First-principles data

Compound  Symmetry  System  Method  Result  expt.
CdPd6Li  P4/mmm  -  r2SCAN  atomic volume 15.1 A^3/atom  -
(11-20) Ga2PAs surface  P3m1  5.9 Å film  PBEsol  calculated E_gap 0.85 eV  bulk Ga2PAs (alloy, F-43m): band gap 2.0 eV (300 K)
AlInO3  R3c  Zn(Al), 1 in 8  PBEsol  calculated widest gap in the density of states around EF 2.228 eV; calculated HOMO-LUMO gap 0.000 eV  -
hafnium diselenide  P-3m1  P(Se), under -0.75% of biaxial strain in the (0001) plane, 1 in 18  LDA  calculated HOMO-LUMO gap 0.000 eV  -